[ωB97M-V//ωB97X-D3(BJ)] gas-phase dissociative ionization e⁻ + Hf(NH2)2(NMe2)2 → Hf(NH2)2(NMe2)⁺ + NMe2 + 2 e⁻ (remark: not checked against measurements): thermochemical threshold at 0 K = 9.65 eV
[optB88-vdW//rev-vdW-DF2] decomposition of surface-bound CH2CO to surface-bound CH2C and oxygen adatom on Ru(10-15) (remark: not checked against measurements): ΔE of reaction with adsorbates at infinite separation = -1.06 eV
[optB88-vdW//rev-vdW-DF2] the reaction Al(dmap)(CH3)* → Al(CH3)* + dmap* on Al-terminated θ-CuAl2(001), dmap: 1-dimethylamino-2-propoxide (remark: the same calculation in rev-vdW-DF2 missed its lab check; the surface itself rearranges): activation energy from the adsorbed reactant = 0.89 eV
[harmonic transition-state theory on optB88-vdW//rev-vdW-DF2] decomposition of surface-bound CH3N(CH)CH2 to surface-bound CH3N(C)CH2 and hydrogen adatom on Mo(110) (remark: the same calculation in rev-vdW-DF2 missed its lab check on barriers): log10(kf/s⁻¹) at 200 °C = 8.1, log10(kf/s⁻¹) at 300 °C = 9.0, log10(kf/s⁻¹) at 400 °C = 9.6, log10 of the reverse rate coefficient in s⁻¹ per surface site at 300 °C, for unit coverages of the reacting species = 5.4
[ωB97M-V//ωB97X-D3(BJ)] gaseous Fe(NO)2, name: dinitrosyliron (remark: not checked against measurements; unsure, as CCSD(T) disagrees; spin-contaminated; not a one-electron transition, so may not be a spectrum's first strong band): first vertical ionization energy = 9.51 eV
[r²SCAN with HSE06 band edges] wurtzite indium mononitride (#186), hydrogen replacing nitrogen, Δμi = 0 for all elements, relative to the elemental phases (remark: an unsure finite-size correction; not checked against measurements): E_form (EF at midgap) = -0.10 eV, equilibrium charge state for a mid-gap Fermi level = 2 e
[r²SCAN+rVV10] free-standing (111) slab of polar orthorhombic (Pca21) ZrO2 with 5 cation layers, polar axis along c, under +1.5% biaxial strain, 1 OH⁻ adsorbed on the positive surface and 1 H⁺ on the negative surface per 47 Å² cell (remark: not checked against measurements): interlayer relaxation between cation layers 1 and 2 relative to the bulk (numbered from the positive polar surface) = 0.6 %, interlayer relaxation between cation layers 2 and 3 relative to the bulk (numbered from the positive polar surface) = -0.3 %, interlayer relaxation between cation layers 3 and 4 relative to the bulk (numbered from the positive polar surface) = 0.1 %, interlayer relaxation between cation layers 4 and 5 relative to the bulk (numbered from the positive polar surface) = -0.4 %
[PBE0-D3(BJ)//ωB97X-D3(BJ)] gas-phase reaction HfI4 + SiCl(OSiH3)3 → HfClI3 + SiI(OSiH3)3, second reactant: a molecular model of a chloride; surface modeled: silica (remark: not checked against measurements): enthalpy change from reactants to products at 298 K = 5.1 kJ/mol
[r2SCAN] amorphous In-Ga-Zn oxide (In:Ga:Zn = 3:1:2), In atom (neighbours O at 2.08, 2.08, 2.11 and 2.14 Å; H at 1.97 Å; nearest metal In at 3.00 Å; 1.97 Å from the defect) at interstitial H (charge 0; as H on metal; nearest metals Zn at 1.9 Å, In at 2.0 Å, Ga at 2.6 Å, In at 2.9 Å and Zn at 3.0 Å) (remark: a learned potential made the glass; the structure isn't a minimum in HSE06; this method's Ga and In couplings were 30 to 70% too small in two measured radicals; the isotropic part lacks core polarization; this form is never the stable one in HSE06): isotropic hyperfine interaction with the indium-115 nucleus = -237 MHz, smallest-magnitude principal value of the ¹¹⁵In hyperfine tensor = -197 MHz, intermediate-magnitude principal value of the ¹¹⁵In hyperfine tensor = -249 MHz, ¹¹⁵In hyperfine coupling tensor principal component (largest in magnitude) = -265 MHz
[r²SCAN+rVV10] SiH3(NiPr2) adsorbed on 4H-SiC(0001), with one H on each top Si atom, coverage 1.02 per nm², intact: net Bader charge of the adsorbate = -0.02 e, adsorption-induced change in vacuum level, ΔE_vac = 0.39 eV
[PBEsol on rescaled r²SCAN geometries] ZrN (Fm-3m), F trapped at a vacancy of Zr, F next to 3 Zr and 4 N, including the vacancy's formation, F taken from HF with release of H2, removed Zr referred to the pure element (remark: not checked against measurements): energy of solution ΔE_sol (ZPE not included) = 4.89 eV, E_sol incl. r2SCAN ZPE = 4.85 eV
[ωB97M-V//ωB97X-D3(BJ)] gas-phase dissociation Hf(MeCp)2Me(OMe)⁻ → Hf(MeCp)2(OMe) + CH3⁻ (remark: not checked against measurements; more diffuse functions might bind the anion more; the ion is at best metastable): energy of dissociation at 0 K = 2.44 eV
[r2SCAN] amorphous phase of In-Ga-Zn-O with 2:1:3 cation stoichiometry, O atom (bonded to 2 In and 1 Ga; 3.90 Å from the defect) at interstitial H (charge -1; as a hydroxyl; nearest metals Zn at 2.3 Å, Zn at 2.4 Å, Zn at 2.5 Å, In at 2.5 Å and Zn at 2.7 Å) (remark: such values missed their lab check; a learned potential made the glass; it may ionize in a larger cell; metals trap two of the electrons, and in HSE06 such forms are almost never as stable as charge +1; includes a lasting rearrangement of the glass): C_Q (e²qQ/h) of ¹⁷O = 5.10 MHz, ηQ = 0.44
[RPBE//rev-vdW-DF2] CH3O_ad → CH3_ad + O_ad on RhSi(011) (MnP-type, Si-terminated, axes b < a < c) (remark: not checked against measurements): ΔE of reaction with adsorbates at infinite separation = 0.18 eV
[RPBE//rev-vdW-DF2] CH3C(CH2)NH adsorbed on the Cu(111) surface (remark: the same calculation in rev-vdW-DF2 missed its lab check): formation energy referenced to gas-phase CH4, NH3 and H2 = 4.30 eV
[r²SCAN+rVV10] trigonal tellurium (#152), substitutional boron impurity: minimum B–Te interatomic distance in charge state -1 = 2.13 angstrom, B off-site displacement, q = -1 = 1.15 angstrom, minimum B–Te interatomic distance in charge state -3 = 2.27 angstrom, B off-site displacement, q = -3 = 1.11 angstrom
[RPBE] D022 TaNi3: unit-cell parameter a = 3.6647 angstrom, unit-cell parameter c = 7.5526 angstrom; vs experiment: a = 3.627, c = 7.455 Å (diffraction)
[r²SCAN+rVV10 on r²SCAN geometries] added Sr atom in a-Si3N4, charge 0 e, most stable site in each amorphous cell, cell-averaged (remark: not checked against measurements; a learned potential made the glass; the guest binds to a flaw of the glass in some cells): heat of solution relative to bulk Sr = -2.08 eV, solution energy relative to an isolated Sr atom = -4.06 eV
[r²SCAN+rVV10] NH2/NH-terminated a-Si3N4 (4.3 NH2 nm⁻², 4.3 NH nm⁻²), etch step (*N)SiF3 + HF(g) + H2O(g) → *NH + H2O(g) + SiF4(g) (HF breaking the last Si-N back bond, with H2O as the proton's relay; once the site has reacted with 2 HF; the site also has a dative bond to *NH2), Si site with initial bond lengths Si–F 1.61, 1.61 and 1.63 Å, Si–N 1.72 and 2.15 Å, cleavage of the 1.72 Å bond, 1.16 nm² surface cell (remark: this method missed its lab check on barriers; a higher saddle may lie on the way; its edge-sharing tetrahedra may be unusually reactive; one patch of a glass that a learned potential made; one site of one small amorphous model; the surface is metastable, as it has a lower form): Ea (from the adsorbed state) = 1.35 eV, E(TS) − E(separated reactants) = 0.18 eV, Ea,rev (from adsorbed products) = 2.14 eV, maximum energy increase from any state to any later state along the reaction path, counting desorption = 1.47 eV
[PBE0-D3(BJ)/SMD//B3LYP-D4] aqueous cleavage of the Si-Ge bond of Si(OSiH3)(GeH3)2-GeH3 (a cluster model of SiGe under its native oxide) by HF, 3 additional explicit H₂O, etchant at 1 mol L⁻¹, associative reaction path (remark: this method missed its lab check): ΔG of the reactant complex vs. separated reactants (25 °C) = 25.5 kJ/mol, Gibbs free energy of the first transition state (Si-F bond formation and 2 H transfers) relative to the separated reactants at 25 °C = 70.3 kJ/mol, ΔGIM relative to the sum of the isolated reactants (adduct intermediate, T = 25 °C) = 67.0 kJ/mol, G(TS2) − G(separated reactants) for Si–Ge bond breaking with H transfer at 25 °C = 86.3 kJ/mol, Gibbs free energy of the product complex relative to the separated reactants at 25 °C = -31.8 kJ/mol
[PBEsol] a 3-atom Sn cluster on bare θ-TaN(0001), ending in Ta, unreacted with the surface (remark: the same calculation in r2SCAN+rVV10 missed its lab check; the program warned about an electronic state): energy of the heaped or upright form less the flat-lying form = 6.04 eV
[transition-state theory on rev-vdW-DF2//r²SCAN+rVV10] bare (110) face of tungsten, reaction [C4H10O3P]* + MoOCl4 → Cl* + [C4H10O3P]MoOCl3* at a full inhibitor layer of butylphosphonic acid (bound by BuPO3H2 → PC4H10O3* + ½ H2; 5.4 per nm²), less one molecule per cell,, 1.48 nm² slab cell, gas phase at 10 Pa (remark: not checked against measurements; each molecule is taken to wait as the bound ion; from a constrained structure, not a true saddle; the adsorbed precursor is ionized, so this holds only at about one per cell; the reference layer relaxed to a lower form; with estimated vibrations): log10(k/s⁻¹) from the adsorbed state at 400 °C = 1.9
[r²SCAN ΔSCF] wurtzite gallium mononitride (#186), pair made of interstitial fluorine and oxygen replacing nitrogen, charge 0, atom: O with 3 Ga at 1.86 to 1.96 Å and 1 F at 2.22 Å, part of the defect (remark: such values missed their lab check): O 1s XPS chemical shift vs. O on the N site (q = +1) = -1.50 eV, initial-state contribution to the O 1s core-level shift relative to substitutional O on the N site in charge state +1 = -1.72 eV, final-state relaxation contribution to the O 1s BE shift (reference: O on the N sublattice at charge +1) = 0.22 eV
[RPBE//rev-vdW-DF2] dissociation of adsorbed SiClI into SiI* and Cl* on Si-terminated Mo3Si(110) (remark: not checked against measurements): ΔE of reaction with adsorbates at infinite separation = 0.06 eV